Calculated properties

We ran PBEsol on the (100) facet of ordered PtGe₀.₅Si₀.₅ (Pmn2₁, #31) (film thickness 7.3 Å) (remark: doubtful: it includes the strain energy of another functional's geometry) and found that its surface energy is 1.63 J/m2.
When the (100) facet of GaInAg₂Se₄ (I4̄, #82) (film thickness 15.0 Å) is calculated with PBEsol, the surface energy is 0.59 J/m2.
We ran HSE06@PBE on SnMg₄SiO₈ (P2/m, #10) and found that its computed widest gap near the Fermi level is 5.043 eV and its computed gap between filled and empty levels is 5.043 eV.
We ran PBE on a Rb-for-Ba substitution in double perovskite OsNaBa₂O₆ (substituted fraction x = 1/8) (remark: doubtful) and found that its substitution energy is 2.79 eV.
We ran PET-OMAD-S (machine-learned potential) on Cd₄BeSe₂Te₃ (Cm, #8) and found that its volume is 29.0 Å³/atom.
When the (112̄0) facet of AlBN₂ (R3m, #160) (film thickness 8.5 Å) is calculated with HSE06@PBE, the computed smallest direct gap is 3.838 eV.
We ran PBEsol on the (010) facet of M'-type TaYO₄ (film thickness 10.8 Å) and found that its mean distance to the nearest neighbour is 1.958 Å, its distance between the film's outermost nuclei is 9.980 Å and its shortest distance between two atoms is 1.844 Å.
When the (112̄0) facet of rhombohedral Al₄C₃ (R3̄m, #166) (film thickness 5.0 Å) is calculated with LDA, the ionization energy is 4.85 eV.
When I substituting for Te (site 1 of 3) in Zr2SeTe3 (P3m1) (under -0.5% of biaxial strain in the (0001) plane, 16.7% I) is calculated with rev-vdW-DF2 (remark: doubtful: the moment doesn't fit the electron count, so bands are partly filled on this k-mesh), the computed gap between filled and empty levels is 0.000 eV.
When the (112̄0) facet of MoTiC (P3m1, #156) (film thickness 6.0 Å) is calculated with PBE, the surface energy is 3.00 J/m2.
We ran AM05 on V substituting for Ti in Na2CuTiS4 (P-6m2) (1 in 4) (remark: doubtful) and found that its density of states within about 0.4 eV of the Fermi level is 0.545 states/eV per atom.
Experimentally, Fe (δ, Im-3m) has a mean surface energy of 2.08 J/m² (polycrystal). We ran PET-OMat-S (machine-learned potential) on the (111) facet of bcc Fe (film thickness 7.2 Å) and found that its surface energy is 2.77 J/m2.
We ran PBE on a neutral interstitial F atom in Si (supercell size: 32 atoms, reference: pure elements) and found that its defect formation energy is -1.36 eV.
In experiments on bulk CaB6 (cubic hexaboride, Pm-3m), the band gap is 1.15 eV (single crystal, ARPES combined with RIXS and x-ray absorption). We ran r2SCAN on the (110) facet of CaB₆ (Pm3̄m, #221) (film thickness 11.7 Å) and found that its computed band gap is 0.00 eV.
In experiments on InCuS2 (chalcopyrite, I-42d), the electron affinity is 4.04 eV. We ran PBEsol+D3 on the (110) facet of roquesite (InCuS₂) (film thickness 5.9 Å) and found that its electron affinity is 4.38 eV.
We ran LDA (VWN) on the (110) facet of Ru₂TaTi (Fm3̄m, #225) (film thickness 4.4 Å) (remark: doubtful) and found that its density of states within about 0.2 eV of the Fermi level is 0.801 states/eV per atom.